DFT results

PBEsol gives Ti2ZrCN2 in I4mm a formation energy of -1.58 eV/atom.
PBE+D3(BJ) gives ordered Hf0.5Zr0.5Br4 in P2, No. 3 a formation energy of -1.64 eV/atom.
PBE predicts that Al3GaSr in I-4m2, No. 119 has a formation energy of -0.26 eV/atom.
r2SCAN gives ordered Ga0.2Al0.4In0.4Sb in Cm, No. 8 a formation energy of -0.24 eV/atom.
MACE-MPA-0 (machine-learned potential) gives AlCo2Fe in P4/mmm, No. 123 a formation energy of -0.31 eV/atom. When AlCo2Fe (alloy, Pm-3m) is measured, the formation enthalpy is -90 kJ/mol (298 K, high-temperature direct synthesis calorimetry).
PBE gives a 2D sheet of ordered Hf0.25Zr0.75S3 (remark: doubtful: it includes the strain energy of another functional's geometry) a formation energy of -1.23 eV/atom.
PET-OMat-S (machine-learned potential) gives ordered Al0.875Ga0.125 in Fm-3m, No. 225 a formation energy of 0.01 eV/atom.
PBE+D3 gives Cs2RbSn3I9 in P-3m1 (remark: doubtful: it includes the strain energy of another functional's geometry) a formation energy of -1.23 eV/atom.
PBE+D3(BJ) predicts that a 2D sheet of MoTe2 in P2_1/m, No. 11 (1-layer) has a formation energy of -0.12 eV/atom.
r2SCAN gives Mo2Si8TaW in Pmmm, No. 47 a formation energy of -0.39 eV/atom.
PET-OMat-S (machine-learned potential) predicts that Cd2Hg3PbS3Se3 in P31m, No. 157 has a formation energy of -0.36 eV/atom.
optB88-vdW predicts that ordered Hf0.75Ti0.25O2 in I-42m, No. 121 has a formation energy of -3.75 eV/atom.